{"compound": "dipotassium pentaselenide (K2Se5)", "space_group": "P212121", "method": "PBEsol+D3(BJ)", "hole effective mass (harmonic mean over directions) [m_e]": 1.451}
{"compound": "Pb3Hg2S5", "space_group": "C2/m", "method": "vdW-DF-cx", "hole effective mass (harmonic mean over directions) [m_e]": 0.414}
{"compound": "ScGe2SbTe5", "space_group": "P3m1", "method": "revTPSS", "hole effective mass (harmonic mean over directions) [m_e]": 0.131}
{"compound": "TiSi4C5", "space_group": "Imm2", "method": "GFN1-xTB (tight binding)", "remark": "doubtful", "hole effective mass (harmonic mean over directions) [m_e]": 1.407}
{"compound": "cinnabar mercuric telluride", "system": "-1% biaxial strain parallel to (0001)", "method": "GGA-PBE", "hole effective mass (harmonic mean over directions) [m_e]": 0.648, "total energy per atom referenced to zero strain [meV atom⁻¹]": 0.390, "mean in-plane stress σ∥ (positive = tensile) [GPa]": -0.185, "measured": "unstrained HgTe (F-43m): hole mass 0.5 m_e"}
{"compound": "thortveitite-type indium pyrosilicate", "system": "under 5 GPa pressure", "method": "GGA-PBEsol", "remark": "doubtful", "hole effective mass (harmonic mean over directions) [m_e]": 1.916}
{"compound": "Sc3InN4", "space_group": "R-3m", "system": "ε_[0001] = +0.8%, uniaxial", "method": "WC", "hole effective mass (harmonic mean over directions) [m_e]": 0.399}
{"compound": "K2TaNbO6", "space_group": "Pm", "system": "-4.5% biaxial strain in the (001) plane, other dimensions held", "method": "GGA-PBEsol", "remark": "doubtful", "hole effective mass (harmonic mean over directions) [m_e]": 1.374}
{"compound": "disulfur dichloride (SCl)", "space_group": "Aea2", "method": "r2SCAN+D3(BJ)", "remark": "doubtful", "hole effective mass (harmonic mean over directions) [m_e]": 3.884}
{"compound": "anti-K2NiF4-type Ca4Sb2O", "method": "RPBE", "hole effective mass (harmonic mean over directions) [m_e]": 0.262}
{"compound": "ZnSc2Se2Te2", "space_group": "C2", "method": "GGA-PBEsol", "hole effective mass (harmonic mean over directions) [m_e]": 1.422}
{"compound": "ScLuO3", "space_group": "R-3c", "system": "lattice fixed to that of YLuO3", "method": "vdW-DF2", "hole effective mass (harmonic mean over directions) [m_e]": 0.816}
{"compound": "SnSiO4", "space_group": "F-43m", "method": "GGA-PBE", "remark": "doubtful", "hole effective mass (harmonic mean over directions) [m_e]": 2.583}
{"compound": "cubic perovskite cesium lead tribromide", "system": "under +3% shear between [110] and [001]", "method": "PBEsol+D3(BJ)", "hole effective mass (harmonic mean over directions) [m_e]": 0.146, "measured": "unstrained CsPbBr3 (Pnma): hole mass 0.26 m_e (angle-resolved photoelectron spectroscopy)"}
{"compound": "grattarolaite (Fe3PO7)", "space_group": "R3m", "system": "+2.4% biaxial strain parallel to (0001)", "method": "GGA-PBE", "remark": "not the ground state; doubtful", "hole effective mass (harmonic mean over directions) [m_e]": 2.470, "total energy per atom referenced to zero strain [meV atom⁻¹]": 6.712}
{"compound": "Ba3ZrTi2O9", "space_group": "Amm2", "system": "+1% biaxial strain parallel to (001)", "method": "r2SCAN+D3(BJ)-ATM", "remark": "doubtful", "hole effective mass (harmonic mean over directions) [m_e]": 1.452}